Calculated properties

1. O5 V2 (Pmm2, No. 25): GGA-PBEsol volume 10.4 Å³ per atom; vs experiment: O5 V2 (Pmmn): volume = 12.80 Å³/atom (292 K, diffraction)
2. In1 Li2 Pb1 (Fm3̄m, No. 225), +3% isotropic strain within the (001) plane: GGA-PBEsol volume 20.6 Å³ per atom